Computed values

With non-SCC DFTB (tight binding), we obtain for quartz (silicon dioxide) (P3<sub>2</sub>21) (uniaxially strained by -3% along [1-100]) a volume per atom of 12.0 Å^3/atom. When unstrained SiO2 (P3221) is measured, the volume is 12.58 Å³/atom (298 K, diffraction).
Calculations on hexagonal diamond silicon (P6<sub>3</sub>/mmc) (uniaxially strained by +2.4% along [0001]) with GW (G₀W₀@LDA) yield a computed lowest direct bandgap of 1.824 eV. Experiment gives unstrained Si (diamond, Fd-3m) a smallest direct gap of 3.4 eV (approximate).
With DFT (PBE), we obtain for BaRu2P2 (I4/mmm) a volume per atom of 20.1 Å^3/atom.
Calculations on MgZn<sub>3</sub>O<sub>4</sub> (Pmm2) (under biaxial strain of -3% in the (001) plane) with HSE06@PBE yield a computed lowest direct bandgap of 2.994 eV. In the lab, Mg0.25Zn0.75O (alloy, wurtzite, P63mc) shows a band gap of 3.8 eV (film, 300 K, optical absorption).
With DFT (r2SCAN), we obtain for lithium tantalate (LiTaO<sub>3</sub>) (Cmcm) (remark: doubtful: it includes the strain energy of another functional's geometry) an E − E(R3c) of 202.6 meV atom⁻¹.
Calculations on TaMoSe<sub>4</sub> (P-6m2) (+2.4% axial strain along [1-100] at fixed cross-section) with PBE+D3(BJ) yield a density of states N(E) averaged over approximately E<sub>F</sub> ± 0.2 eV of 0.436 states/eV per atom, a strain energy per atom of 5.948 meV atom⁻¹ and a uniaxial stress (tension positive) of 3.830 GPa.
With DFT (PBE), we obtain for V<sub>2</sub>FeNi<sub>3</sub>Ga<sub>2</sub> (Pn-3m) a volume per atom of 12.2 Å^3/atom.
Calculations on CrTi<sub>2</sub>N<sub>3</sub> (P-3m1) with MACE-MPA-0 (machine-learned potential) yield a ΔE<sub>f</sub> of -1.34 eV atom⁻¹.